DFT results

SevenNet-l3i5 (machine-learned potential) predicts that Co2NiCu [I4/mmm, no. 139] has an elastic modulus C44 of 122.6 GPa, a Poisson's ratio ν_H in the Hill approximation of 0.344, a speed of sound (longitudinal, polycrystalline) of 6.260 km s⁻¹, an aggregate shear-wave velocity V_S of 3.051 km s⁻¹ and a Debye temperature (elastic) of 457.4 K. DFT (r2SCAN) gives orthorhombic CrB (remark: doubtful: it includes the strain energy of another functional's geometry) a formation energy per atom of -0.39 eV per atom. In the lab, it shows a formation enthalpy of -75.4 kJ/mol (orthorhombic). DFT (r2SCAN) gives the (100) surface of PbSn4Se5 [I4/mmm] (4.3 Å film) (remark: doubtful: it includes the strain energy of another functional's geometry) a specific surface energy of 0.17 J m⁻². PET-MAD-S 1.6 (machine-learned potential) gives a Bi-on-Te substitution in PbTe [Fm-3m, no. 225] (sublattice concentration 1/16) a ΔE_sub of 1.27 eV. PET-OMat-S+D3(BJ) (machine-learned potential) gives a Cu-on-Ca substitution in Li3CaMnN3 [R-3, no. 148] (sublattice concentration 1/4) a ΔE_sub of 3.56 eV. r2SCAN+rVV10 predicts that a freestanding sheet of BiSbSeTe2 [R3m, no. 160] (1-layer-thick film) has a m_e* of 0.14 m₀. r2SCAN+rVV10 gives Sb4Se3Te2S [Pm, no. 6] a highest Γ-point phonon frequency of the simulation cell of 246.8 cm-1 and an E_mix (ref. Sb4Se3Te3 and Sb4Se3S3, both P2/m) of 16.55 meV atom⁻¹. DFT-LDA gives Au3CuBi2In2Sn [P3m1, no. 156] a volume of 23.5 Å3/atom. DFT (PBE) predicts that ordered Sn0.75Si0.25C [P-43m, no. 215] has a volume of 14.7 Å3/atom. PBE0@PBE predicts that the (110) facet of monoclinic In2Ge2O7 (15.7 Å thin film) has a calculated band gap E_g of 4.12 eV. As measured, bulk In2Ge2O7 (C2/m) has a band gap of 4.43 eV. DFT (PBEsol) predicts that a neutral Pd interstitial in face-centered cubic Pd (27-atom cell, chemical potentials of the pure elements) (remark: doubtful) has an E_f of 6.59 eV. rVV10 gives a freestanding sheet of ordered W0.5Mo0.5O3 [Pmn21, no. 31] (1-layer-thick film) a formation energy per atom of -2.13 eV per atom. PET-OMat-S (machine-learned potential) predicts that the (100) facet of CrMn2Se3 [Immm, no. 71] (5.6 Å thin film) has a specific surface energy of 0.64 J m⁻². DFT (PBE) predicts that the (100) facet of BiCuSeO [P4/nmm, no. 129] (7.9 Å thin film) has a calculated band gap E_g of 0.49 eV. Measurements on bulk BiCuSeO (ZrSiCuAs type, P4/nmm) find a band gap of 0.8 eV (indirect). PBE+D3 predicts that a neutral Si vacancy defect in sinoite (Si2N2O) (30 atoms/cell) has a net spin magnetic moment per cell of 4 μ_B and a max. atomic spin moment m_s of 0.867 μ_B. DFT (PBEsol) gives AuInTe2 [R3m] an a-axis lattice constant of 4.542 Å and a lattice constant c of 21.90 Å. DFT (r2SCAN) predicts that a Ga-on-Si substitution in Mg2GeSiN4 [Pc, no. 7] (sublattice concentration 1/4) has a net spin magnetic moment per cell of 0.999 μ_B and a max. atomic spin moment m_s of 0.159 μ_B. DFT (PBEsol) gives a neutral In interstitial in ScInSi2O7 [C2, no. 5] (33 atoms/cell) a net spin magnetic moment per cell of 1 μ_B and a max. atomic spin moment m_s of 0.168 μ_B. r2SCAN+D3(BJ) gives a neutral Hf vacancy in HfNbS4 [P-3m1] (24-atom cell, from the pure elements) an E_f of 9.62 eV. hybrid DFT (HSE06) predicts that the (100) facet of MgTe3 [P-421m, no. 113] (15.5 Å thin film) (remark: doubtful: the cells may differ in a second way, such as a distortion that only some of them made, so their differences needn't come from the stated change) has an ionisation energy of 5.12 eV. HSE06@PBE predicts that ordered Hf0.5Zr0.5S2 [P21/m, no. 11] has a calculated lowest direct bandgap of 1.822 eV. DFT (r2SCAN) predicts that a Zn-on-Bi substitution in a sheet of Bi2Te3 (12.5% Zn substitution) has a vertical distance between the top and bottom atoms of 7.622 Å, a mean dopant–neighbour distance over the 6 closest atoms of 3.327 Å and a ΔA_atom/A_atom of -2.028 %. WC predicts that antiperovskite Ca3NSb has a volume of 22.3 Å3/atom. Experiment gives Ca3NSb (Pm-3m) a volume of 22.87 Å³/atom (diffraction). hybrid DFT (HSE06) predicts that alpha-GeS has a calculated band gap E_g of 1.74 eV. When it is measured, the band gap is 1.65 eV (orthorhombic, direct).